Simulation summary

Task: estimate the vdW-DF-cx result for AuSe [I4/m].
Answer: density of states within about 0.2 eV of the Fermi level 0.288 states/eV per atom

In the lab, HfSe3 (P21/m) shows a band gap of 1.02 eV.
Q: What does MN12-SX give for orthorhombic hafnium triselenide (HfSe3) [Cmcm, No. 63]?
A: The theoretical band gap is 1.10 eV.

Q: What does DFT-LDA give for orthorhombic TiAgCa4N2 [Amm2, No. 38] (keeping the Ca4AgSnN2 lattice)?
A: The theoretical band gap is 0.00 eV.

Experimentally, MgTiO3 (R-3) has a formation enthalpy of -1570 kJ/mol, or -3.26 eV/atom (298 K, Kubaschewski's thermochemical tables).
Q: What does WC give for MgTiO3 [Cmcm] (remark: doubtful: it includes the strain energy of another functional's geometry)?
A: The formation energy is -3.04 eV per atom.